- K2CuIn3Se6 in C2/c: r²SCAN+D3 lattice constant a 11.467 Å, lattice constant b 11.475 Å, lattice constant c 21.201 Å, cell angle β 97.86 degrees
- Sn2Ta2O7 in No. 227: rVV10 lattice constant a 10.761 Å [experimental value: a = 10.47 Å (diffraction)]
- InSb2S4Cl in No. 12: r²SCAN lattice constant a 20.286 Å, lattice constant b 3.861 Å, lattice constant c 11.786 Å, cell angle β 119.03 degrees [experimental value: a = 19.877, b = 3.852, c = 11.484 Å (293 K, X-ray diffraction, on the paper's own axes)]
- B1 zirconium carbide: r²SCAN+D3 lattice constant a 4.695 Å [experimental value: a = 4.67 Å (face-centred cubic)]
- ThCr2Si2-type BaPd2As2: B3LYP lattice constant a 4.601 Å, lattice constant c 10.591 Å [experimental value: a = 4.486, c = 10.315 Å (high-temperature form, ThCr2Si2 type)]
- tetragonal CsAuI3 perovskite in I4/mmm: r²SCANh lattice constant a 8.373 Å, lattice constant c 12.273 Å [experimental value: a = 8.284, c = 12.092 Å (297 K, diffraction)]
- KAsSe2 in No. 9: rVV10 lattice constant a 7.801 Å, lattice constant b 10.423 Å, lattice constant c 12.897 Å, cell angle β 109.36 degrees
- PtSe2 in P-3m1: GGA-PBEsol lattice constant a 3.763 Å, lattice constant c 4.850 Å [experimental value: a = 3.728, c = 5.081 Å (1T)]